Calculations on CoSCl6 (R-3) with DFT (r2SCAN) yield a calculated min. direct gap of 1.39 eV.

Calculations on Cu₂SnS₃ (Cc) with hybrid DFT (HSE06) yield a calculated min. direct gap of 0.58 eV.

With hybrid DFT (HSE06), we obtain for KTl2InF6 (Fm-3m) a calculated min. direct gap of 5.96 eV, a volumetric mass density of 5.76 g cm⁻³ and an E_compound − E_competing phases of 25 meV per atom.

With r2SCAN+U, we obtain for Li₂CrF₅ (C2/m) a calculated min. direct gap of 3.86 eV.

With r2SCAN+rVV10, we obtain for V2O5 (C2/m) a calculated min. direct gap of 2.68 eV. In experiments on V2O5 (Pmmn), the smallest direct gap is 2.3 eV (powder, diffuse reflectance).

With hybrid DFT (HSE06), we obtain for Rb2OTe (P31m) a calculated min. direct gap of 3.24 eV.

With hybrid DFT (HSE06), we obtain for ScTaO₄ (I-4m2) a calculated min. direct gap of 4.56 eV.

With DFT (r2SCAN), we obtain for BaCO3 (R3m) a calculated min. direct gap of 5.37 eV.